phonons at Γ and the response to a field (r2SCAN+rVV10) run on RuSbAs (space group P21/c), temperature: 600, bands: hse06, carriers: electrons, doping: 19 finished: εs (AMSET input) = 33.5, effective PO phonon energy ħω_PO = 31 meV
hybrid DFT (HSE06) run on cubic Be7C2N2 (space group Fd-3m) finished: net magnetic moment μ = 0.00 Bohr magnetons per atom
DFT (r2SCAN) run on tetragonal Ta4CoSi (space group I422) finished: largest atomic magnetic moment = 0.52 μ_B, saturation magnetization = 0.00 T, magnitude of the spin polarisation of the Fermi-level density of states = 0.00 %, energy by which FM order is favored over the best competing order = -6 meV per magnetic atom
DFT (r2SCAN) run on orthorhombic DyMgB4 (space group Cmmm) finished: atomic volume = 10.8 Å³ per atom
DFT (r2SCAN) run on tetragonal CuMnS2 (space group I-42d) finished: atomic volume = 18.9 Å³ per atom
r2SCAN+U, harmonic run on monoclinic vanadyl arsenate (VO(AsO4)) (space group C2) finished: lowest optical phonon frequency at Γ from r2SCAN+U (negative if imaginary) = 90 cm-1, highest Γ-point phonon frequency without LO-TO splitting (r2SCAN+U) = 1040 cm-1, lowest vibrational frequency among modes that double the unit cell (r2SCAN with Hubbard U, negative for an unstable mode) = 44 cm-1, imaginary soft-mode frequency from r2SCAN with a Hubbard U correction (most negative value, 0 if none) = 0 cm-1, maximum phonon frequency (r2SCAN+U) = 1089 cm-1, r²SCAN+U mean phonon frequency ⟨ω⟩ = 432 cm-1
r2SCAN+rVV10 run on monoclinic Lu2HfS5 (space group C2/m) finished: net magnetic moment μ = 0.00 Bohr magnetons per atom
DFT (r2SCAN) run on Y6MgNi2 (space group Immm) finished: crystallographic density Dx = 4.81 g/cm^3, decomposition energy ΔEd (compound minus competing phases) = 15 meV per atom, atomization energy per atom = 4.16 eV per atom, total density of states (TDOS) at EF = 1.07 per eV per atom
hybrid DFT (HSE06) run on tetragonal xenon dichloride (XeCl2) (space group I4/mmm) finished: calculated smallest valence-to-conduction band separation at the same k-point = 4.42 eV
hybrid DFT (HSE06) run on BeAl2O4 (space group Pnma), temperature: 300, grain: 20 finished: lattice part of the thermal conductivity parallel to c at 300 K (Boltzmann transport theory, HSE06 hybrid DFT) = 34.78 W/m·K [expt.: thermal conductivity = 0.23 W/(cm K) (olivine, single crystal)]
r2SCAN+rVV10 run on rhombohedral ordered Sn0.75Ge0.25O (space group R3) finished: crystallographic density Dx = 5.98 g/cm^3, decomposition energy ΔEd (compound minus competing phases) = 125 meV per atom, atomization energy per atom = 4.57 eV per atom
DFT (r2SCAN) run on trigonal Bi2MgSnS5 (space group P3m1) finished: crystallographic density Dx = 5.40 g/cm^3, decomposition energy ΔEd (compound minus competing phases) = 70 meV per atom, atomization energy per atom = 3.35 eV per atom
DFT (r2SCAN) run on monoclinic ZrSn3O8 (space group P2/m) finished: net magnetic moment μ = 0.00 Bohr magnetons per atom
a photodiode's simulation (drift-diffusion, with HSE06's gap and AMSET on r2SCAN's bands) run on cuspidine-type Nd4Ga2O9 finished: photodiode 3 dB bandwidth = 6.34 GHz, η × f_3dB = 6.34 GHz, photocurrent density at saturation = 1320.7 A/cm², QE (λ = 213 nm) = 100 %
r2SCAN+rVV10 run on orthorhombic Cd2AsI (space group Pmn2_1) finished: net magnetic moment μ = 0.00 Bohr magnetons per atom
derived from AMSET without the carriers' screening of phonons (r2SCAN's bands fitted to HSE06's, with spin-orbit coupling), and from the phonons' Boltzmann equation (r2SCAN+U) run on LiAg3Ni2O6 (space group C2/m), temperature: 300 finished: ZT_max (n-type, T = 600 K, κph scaled from 300 K) = 0.13
DFT (r2SCAN) run on hexagonal Zr5Al (space group P-6m2) finished: crystallographic density Dx = 6.06 g/cm^3, atomization energy per atom = 5.41 eV per atom, total density of states (TDOS) at EF = 0.812 per eV per atom
DFT (r2SCAN) run on hexagonal YNbN2 (space group P6_3/mmc), temperature: 300 (remark: without scattering by electrons) finished: LTC in the direction of easiest heat flow at 300 K from the phonon Boltzmann equation at the r2SCAN level = 92.68 W/m·K, κL (avg., isotopically pure, 300 K, r2SCAN-BTE) = 80.87 W/m·K, a-axis lattice thermal conductivity at 300 K (r2SCAN, phonon BTE) = 92.68 W/m·K, lattice contribution to the thermal conductivity along b at 300 K (Boltzmann transport, r2SCAN meta-GGA) = 92.68 W/m·K, κph ∥ c (300 K, BTE, r2SCAN) = 57.17 W/m·K
optB86b-vdW run on cubic trifluorosulfonium tetrafluoroborate ((SF3)(BF4)) (space group F23) finished: net magnetic moment μ = 0.00 Bohr magnetons per atom
DFT (r2SCAN) run on Sr3Ti3O8 (space group Pmmm) (remark: the magnetic order is undecided) finished: largest atomic magnetic moment = 0.13 μ_B, saturation magnetization = 0.03 T, magnitude of the spin polarisation of the Fermi-level density of states = 46 %, energy by which FM order is favored over the best competing order = 2 meV per magnetic atom
a fit to the RPA's screening (on r2SCAN's bands) run on orthorhombic Be3TeS2 (space group Cmc2_1) finished: screening wave vector = 1.29 Å⁻¹
r2SCAN+rVV10 run on CdTeO3 (space group Pbca) finished: atomic volume = 16.2 Å³ per atom [expt.: CdTeO3 (Pnma): volume = 14.95 Å³/atom (293 K, diffraction)]
DFT (r2SCAN) run on Ru2VGa (space group Fm-3m) finished: crystallographic density Dx = 10.06 g/cm^3, decomposition energy ΔEd (compound minus competing phases) = -146 meV per atom, atomization energy per atom = 5.57 eV per atom, total density of states (TDOS) at EF = 0.13 per eV per atom
DFT (r2SCAN) run on cubic dicalcium silicide finished: atomic volume = 30.6 Å³ per atom
DFT (r2SCAN) run on cubic Ru2BeSi (space group Fm-3m) finished: modulus of elasticity in shear = 138 GPa, Young's modulus of elasticity = 353 GPa
r2SCAN's bands fitted to HSE06's (with spin-orbit coupling) run on triclinic Zn11SiSb9As (space group P1), temperature: 600, bands: hse06, carriers: holes, doping: 19 finished: band gap used in the calculation (HSE06 with spin-orbit coupling) = 0.42 eV
r2SCAN+rVV10 run on monoclinic Ag2HgSnTe2Se2 (001) (space group C2) finished: surface energy = 0.36 J/m2
DFT (r2SCAN) run on wulfenite (PbMoO4) (space group I41/a), (213) surface finished: surface energy = 0.33 J/m2
hybrid DFT (HSE06) run on CaAs2O6 (space group P-31m) finished: calculated Eg = 5.67 eV
DFT (r2SCAN) run on CaCu4Si3 (space group P4/mmm), (112) surface finished: work function Φ = 4.36 eV
DFT (PBEsol) run on triclinic CuNb3O8 (space group P-1) finished: modulus of elasticity in shear = 42 GPa, Young's modulus of elasticity = 117 GPa
DFT (r2SCAN) run on tetragonal Be3SiP2Se2 (space group P-4m2), temperature: 300, grain: 20 finished: LTC in the direction of easiest heat flow at 300 K from the phonon Boltzmann equation at the r2SCAN level = 77.81 W/m·K, κL (avg., isotopically pure, 300 K, r2SCAN-BTE) = 84.09 W/m·K, four-phonon contribution to the total scattering rate of heat-carrying phonons at 300 K (BTE, r2SCAN) = 4.9 %, phonon MFP at 50% of cumulative κL at 300 K from the Boltzmann transport equation with r2SCAN = 154.7 nm, a-axis lattice thermal conductivity at 300 K (r2SCAN, phonon BTE) = 77.81 W/m·K, lattice contribution to the thermal conductivity along b at 300 K (Boltzmann transport, r2SCAN meta-GGA) = 77.81 W/m·K